DFT results

[r2SCAN+rVV10] trigonal SnH₆C₂P₂O₆ [#159]: formation energy = -1.27 eV/atom
[HSE06 hybrid DFT] triclinic Na₂ZrGe₂O₇ [#2]: calculated E_g (direct) = 5.71 eV
[an estimate of Ce³⁺'s light (PBEsol ΔSCF and a learned potential's force constants)] monoclinic NaGdI₄ [#13]: estimated ΔE_Stokes(Ce³⁺) = 0.20 eV, estimated PL linewidth of each Ce(III) doublet component at T = 300 K = 172 meV
[r2SCAN meta-GGA] La2O3 [P42/nmc]: bulk modulus K = 116 GPa; vs observed: La2O3 (P-3m1): bulk modulus = 102 GPa (powder, high-pressure X-ray diffraction)
[HSE06 hybrid DFT] orthorhombic NaYMnO₄ [#57]: calculated E_g (direct) = 1.86 eV
[the Bethe-Salpeter equation (on r2SCAN's bands)] trigonal KAgGeF₆ [#149]: BSE-calculated electron–hole binding energy of the lowest-lying spin-singlet exciton = 3.139 eV, energy of the first bright exciton relative to the lowest singlet exciton = 2423 meV, energy of the first non-dark singlet exciton relative to the lowest singlet = 0.000 meV, total oscillator strength of the lowest bright exciton = 0.23 per nm³, oscillator strength of the first bright exciton along its strongest polarization direction = 0.4 per nm³, exciton singlet–triplet splitting = 548.3 meV
[HSEsol] trigonal In₁₈RuMoReO₃₆ [#143]: average volume per atom = 11.9 A^3/atom
[HSE06 hybrid DFT] orthorhombic RaSi₂O₅ [#62]: calculated bandgap = 6.28 eV
[r2SCAN+D4] NbO2Br [Pnma]: bulk modulus K = 34 GPa
[r2SCAN+rVV10] orthorhombic MgIn₄ON₄ [#26]: density = 6.23 g/cm3, energy relative to the most stable decomposition products = 67 meV atom⁻¹, cohesive energy = 4.10 eV/atom
[r2SCAN meta-GGA] orthorhombic CsCuThTe₃ [#63]: average volume per atom = 37.2 A^3/atom
[r2SCAN+rVV10] tetragonal Sr₄PtBO₃N (1 1 2) surface [#129]: surface energy = 0.84 J/m²
[RPBE] orthorhombic YOsAl₂ (0 1 0) surface [#63]: ΔE_ads of undissociated N₂ at the RPBE level = -0.56 eV
[DFT (PBEsol)] orthorhombic Rh₃InPb₂ [#65]: average volume per atom = 17.7 A^3/atom
[r2SCAN meta-GGA] cubic TlIn₃P₄ [#215]: average volume per atom = 26.2 A^3/atom
[r2SCAN+rVV10, with faces that a learned potential relaxed and DFT didn't] cotunnite-type CaF₂: E_form of a 5 nm particle from MLFF-relaxed slabs not re-relaxed in DFT = -4.195 eV/atom
[the study of a defect (r2SCAN, against HSE06's band edges)] bixbyite In₂O₃ [#206], iron at the indium position: energy of formation of the defect with the Fermi energy at the gap centre, in the growth limit that favours it = 0.61 eV
[r2SCAN+rVV10] monoclinic Ag₂HgSiSe₃S [#8]: modulus of rigidity = 11 GPa, Young's modulus = 31 GPa
[r2SCAN meta-GGA] Mn5RhIr4Pd [I4mm]: bulk modulus K = 208 GPa
[r2SCAN meta-GGA] calcite-type FeBO3 [R-3c]: average volume per atom = 8.9 A^3/atom; vs observed: volume = 8.95 Å³/atom (diffraction)
[r2SCAN meta-GGA] monoclinic Zr₉C₆As₄ [#12]: formation energy = -1.00 eV/atom
[r2SCAN+U] Cu3VO4 [Pnma]: net spin moment = 0.00 Bohr magnetons per atom
[HSE06 hybrid DFT] monoclinic NdY₃S₆ [#11] (remark: 4f levels left out): calculated bandgap = 1.40 eV
[r2SCAN meta-GGA] orthorhombic Y₅Ni₃ (0 1 0) surface [#63]: r2SCAN molecular adsorption energy of CH₄ = -0.10 eV